## NbAs in Pnma, constrained to the MoAs lattice
r²SCAN results
calculated energy gap: 0.0 eV
experimental value: unstrained NbAs (I41md): band gap = 0 eV (metallic, no gap)

## BaMnWO6 in P312
HSE06 results
calculated energy gap: 3.6 eV

## Nb2CoIrNi8 in P-4m2, -1.6% axial strain in the [100] direction
PBEsol+DMFT results
calculated energy gap: 0.0 eV

## MgSnS2 in Pmm2
LDA results
remark: doubtful: the gap is so narrow that the bands may be crossed or inverted
calculated energy gap: 0.0 eV

## InGaCl6 in C2
GW (G0W0 from HSE06) results
calculated energy gap: 6.6 eV

## TaAs in I4_1md, +2% axial strain in the [100] direction
HSE06 results
calculated energy gap: 0.0 eV

## wolframite-type NiMoO4, -0.8% axial strain in the [010] direction
PBEsol+DMFT results
calculated energy gap: 2.6 eV
experimental value: unstrained NiMoO4 (P2/c): band gap = 1.7 eV (polycrystal, 295 K, optical reflectance edge)

## Fe5CoNi2 in I4/mmm, +1% biaxial strain in the (001) plane
PBEsol+DMFT results
calculated energy gap: 0.0 eV

## In2Ga3Al3As8 in P3m1, P3m1 order with 30% unlike pairs
HSE06 results
calculated energy gap: 1.0 eV

## MnNi5 in P-62m, (0001)-plane biaxial strain: -1.5%
HSE12s results
calculated energy gap: 0.0 eV

## VPtSe4 in C2/m, constrained to the MnPtSe4 lattice
HSE06 results
calculated energy gap: 0.0 eV

## Cu2CdTiTe4 in I-42m
HSE06 results
calculated energy gap: 1.1 eV

## MnCoSn2 in P6/mmm, ↑↑↓ spin order
v2-sregTM results
calculated energy gap: 0.0 eV

## Ag4PbGeSe2Te4 in Cm
HSE06 results
calculated energy gap: 0.0 eV

## C12H16CdN2O8 in C2/m, at 4.5 GPa
r2SCAN+D3(BJ) results
calculated energy gap: 3.2 eV

## hexagonal LiO in P63/mmc, +1.5% uniaxial strain along [1-100]
DD-r2SCANH results
calculated energy gap: 6.6 eV
experimental value: unstrained LiO (P63/mmc): optical gap = 3.0 eV (powder, 295 K, UV/Vis diffuse reflectance)